First-principles data

Calculations on La2Sb (I4/mmm) with DFT-PBEsol yield a calculated band gap E_g of 0.0 eV. Measurements on it find a band gap of 0 eV (a metal, no gap).
Calculations on a sheet of delta-GaSe (P63mc) (2 layers) with HSE06@PBE yield a calculated band gap E_g of 2.4 eV. In experiments on GaSe (P63mc), the band gap is 3.0 eV (film, 2 layers, 77 K, scanning tunnelling spectroscopy).
With DFT-HSE06, we obtain for TiNiSi-type TiPtGe(001) (7.5 Å film) a calculated band gap E_g of 0.0 eV.
With DFT-r2SCAN, we obtain for tungsten silicide (W2Si) (Fddd) a calculated band gap E_g of 0.0 eV.
Calculations on a (110)-oriented slab of Y-Sc-Cu compound YScCu (about 12 Å thick (on the ordered crystal's own axes)) with DFT-PBEsol yield a calculated band gap E_g of 0.0 eV.
Calculations on yttrium scandium aluminum oxide (Y2ScAlO6) (P2_1/c) with DFT-HSE06 yield a calculated band gap E_g of 6.3 eV.
With DFT-HSE06, we obtain for the (10-10) surface of Sc2ZrO (P63/mmc) (13.6 Å film) a calculated band gap E_g of 0.0 eV.
With DFT-r2SCAN, we obtain for YSc4GaN6 (P3m1) a calculated band gap E_g of 0.6 eV.
Calculations on the (11-20) surface of Ga3AlAs4 (P3m1) (6.0 Å film) with PBE0@PBE yield a calculated band gap E_g of 2.2 eV. Experimentally, Ga0.75Al0.25As (alloy, F-43m) has a band gap of 1.81 eV (film, 300 K, direct, reflectivity).
With HISS, we obtain for the (111) surface of Pd-In compound PdIn2 (Fm-3m) (18.3 Å film) a calculated band gap E_g of 0.0 eV.
With HSE12, we obtain for palladium telluride (Pd3Te2) (Ibam) a calculated band gap E_g of 0.0 eV.
Calculations on the Pd-Au-Zn compound Pd5Au2Zn2 (C2/m) with HISS yield a calculated band gap E_g of 0.0 eV.
With HISS, we obtain for Ba3RhC3N3 (P6_3/m) a calculated band gap E_g of 1.0 eV.
Calculations on the Hf-Sc-Zn-Al compound HfSc3Zn2Al6 (R3m) with DFT-r2SCAN yield a calculated band gap E_g of 0.0 eV.
With DFT-PBEsol, we obtain for the (11-20) surface of W-Mo-Ru compound WMo2Ru3 (P-6m2) (8.2 Å film) a calculated band gap E_g of 0.0 eV.
With r²SCAN+SOC, we obtain for the (100) surface of Pd-Cu-In compound Pd8CuIn2 (C2/m) (6.7 Å film) a calculated band gap E_g of 0.0 eV.